DFT results

## Pb2BiO2I2F (P4/nmm)
r²SCAN+rVV10 results
average volume per atom: 23.9 Å3/atom

## HfAl2 (I41/amd, no. 141)
r²SCAN results
average volume per atom: 17.4 Å3/atom

## Os2Al2Si (P4/mmm, no. 123)
r²SCAN results
average volume per atom: 13.4 Å3/atom

## AuCrTe4 (P21/c)
r²SCAN results
average volume per atom: 26.4 Å3/atom

## Y2C3I (C2/m, no. 12), NM calculation
r²SCAN+rVV10 results
average volume per atom: 22.7 Å3/atom

## Y3O4F (C2/m, no. 12)
r²SCAN results
average volume per atom: 13.5 Å3/atom

## ZnSc4Ga2GeS12 (P21, no. 4)
r²SCAN results
average volume per atom: 23.1 Å3/atom

## Ta7Nb2Pb2 (I4/mmm, no. 139)
r²SCAN results
average volume per atom: 20.4 Å3/atom

## Na3Sr2Th3F18 (I-43m, no. 217)
r²SCAN results
average volume per atom: 14.6 Å3/atom

## phosphorus trioxide (P2O3) (P21/c, no. 14)
r²SCAN results
average volume per atom: 15.6 Å3/atom
observed: P2O3 (P21/m): volume = 16.60 Å³/atom (diffraction)

## Cu2HgGa (P4/nmm, no. 129)
r²SCAN results
average volume per atom: 15.0 Å3/atom

## Zn2NiO4 (P4122, no. 91)
r²SCAN results
average volume per atom: 10.0 Å3/atom